Computed values

With vdW-DF-C09, we obtain for a sheet of CdGeI4 in Pm (1 ML) a valence band maximum below the vacuum level of 5.92 eV. With PBE, we obtain for a (11-20) film of calcium magnesium silicide (CaMgSi) (approximately 9 Å thick, indexed in the unit cell of the ordered structure) a density of states within about 0.2 eV of the Fermi energy of 0.606 states/eV per atom. With PBEsol, we obtain for the (111) facet of indium metal (In) in Im-3m (film 8.8 angstroms in thickness) (remark: doubtful: it includes the strain energy of another functional's geometry) a surface energy per unit area of 0.48 J m⁻². Experiment gives In (I4/mmm) a mean surface energy of 0.674 J/m² (high temperature, near melting point). With HSE06@PBE, we obtain for the (11-20) ZnHgS2 surface in P3m1 (film 7.9 angstroms in thickness) a calculated bandgap of 2.51 eV. With PBEsol, we obtain for Sn4P4IBr3 in P1 (remark: doubtful) a hole conductivity effective mass (directional harmonic mean) of 0.357 mₑ. With PBE, we obtain for the (11-20) R8 germanium surface (7.4 Å film with H-terminated surfaces) a valence band maximum below the vacuum level of 4.55 eV. Calculations on the (100) surface of HfTiN2 in P4/nmm (4.7 Å film) with PBE yield a density of states within about 0.2 eV of the Fermi energy of 0.508 states/eV per atom. With HSE06@PBE, we obtain for the (11-20) surface of KLuS2 in R-3m (8.0 Å film) an E_vac − E_CBM of 1.78 eV. With PBE, we obtain for the (11-20) NiLiO6I surface in P312 (film 9.9 angstroms in thickness) an E_vac − E_CBM of 7.28 eV. With WC, we obtain for Pb4TeS3 in Pm-3m (remark: doubtful: it includes the strain energy of another functional's geometry) a mixing energy relative to PbS and PbTe in the Fm-3m structure of 76.36 meV/atom. With LDA, we obtain for AuCaAs in P6_3/mmc a calculated electronic gap between occupied and empty levels of 0.000 eV. With PBE0@PBE, we obtain for Zn8CdMgSe10 in Pm a calculated bandgap of 3.02 eV. With PBE, we obtain for the (010) Al3Ni3Zr2Hf surface in Amm2 (film 5.9 angstroms in thickness) (remark: doubtful: it includes the strain energy of another functional's geometry) a surface energy per unit area of 2.16 J m⁻². With rev-vdW-DF2, we obtain for a sheet of 1T-iron dichloride (1 ML) a ΔE_f of -0.79 eV/atom. With r2SCAN, we obtain for the (100) surface of TiMoN in Imma (4.1 Å film) a workfunction of 3.53 eV. With MACE-MPA-0 (machine-learned potential), we obtain for O3-sodium cobalt oxide a V/N of 10.0 Å³/atom. With PBEsol, we obtain for rubidium hexabromoantimonate(IV) (Rb2SbBr6) in Fm-3m a V/N of 33.3 Å³/atom. Experiment gives Rb2SbBr6 (I41/amd) a volume of 34.54 Å³/atom (diffraction). With r²SCAN+rVV10, we obtain for the (10-10) CoRe3 surface in P6_3/mmc (film 13.8 angstroms in thickness) a calculated bandgap of 0.00 eV. Calculations on Ta2ScYO8 in P2 with SevenNet-0 (machine-learned potential) yield a V/N of 12.6 Å³/atom. With r2SCAN, we obtain for Al6S7 in P2_1/m (remark: doubtful: it includes the strain energy of another functional's geometry) a ΔE_f of -0.95 eV/atom. With r2SCAN, we obtain for the (100) surface of SrLaCuO4 in I4mm (7.6 Å film) (remark: doubtful: it includes the strain energy of another functional's geometry) a surface energy per unit area of 1.09 J m⁻². Calculations on BaCaF4 in R-3m with HSE06@PBE yield a calculated bandgap of 8.40 eV. With LDA, we obtain for Cd at the Ga position (site 1 of 2) in ScGa2N3 in P6_3mc (25% Cd-doped) a net spin magnetisation per cell of 0.956 μ_B and a largest on-site spin moment of 0.308 μ_B. With PW91, we obtain for a (10-10) film of indium monoarsenide (InAs) (ca. 8 Å thick) an E_vac − E_CBM of 4.20 eV. Calculations on TaNbWSe6 in Cm with LDA yield a calculated bandgap of 0.00 eV. With PBEsol, we obtain for CaF2-type platinum dialuminide a lattice parameter a of 5.904 Å, a mass per unit volume of 8.038 g cm⁻³, a mean nearest-neighbor separation of 2.557 Å and a shortest interatomic distance of 2.557 Å. As measured, it has a = 5.922 Å (cubic) and a density of 7.963 g/cm³ (X-ray). Calculations on Cd substituting for In (next to 3 As and 1 Sb) in In2AlSb2As in P3m1 (25% Cd) with HSE06 (remark: doubtful) yield a net spin magnetisation per cell of 0.500 μ_B and a largest on-site spin moment of 0.140 μ_B. Calculations on the (100) NbTaP2 surface in Imm2 (film 6.6 angstroms in thickness) with r2SCAN yield a surface energy per unit area of 2.78 J m⁻². Calculations on the (010) NiFeB2 surface in Amm2 (film 8.7 angstroms in thickness) with PBE yield a workfunction of 4.63 eV. With PBE+D3(BJ), we obtain for vanadium at the W position in WNbSe4 in P-3m1 (1 out of 6) a lattice parameter a of 3.349 Å, a lattice constant c of 25.28 Å, a mean dopant–neighbour distance over the 6 closest atoms of 2.500 Å and a per-atom volume change ΔV/V_0 of -0.317 %. Calculations on a neutral S-site vacancy (site 2 of 4) in Zn3Hg2S4Se in Cm (30-atom simulation cell, with respect to the elemental phases) with PBEsol yield an E_form of 1.31 eV. Calculations on a neutral Si-site vacancy (site 1 of 5) in Sn3Si5 in P1 (supercell size: 32 atoms) with PBEsol yield an average outward displacement of the defect's nearest neighbors of -0.367 Å and a largest displacement of a host atom of 0.922 Å.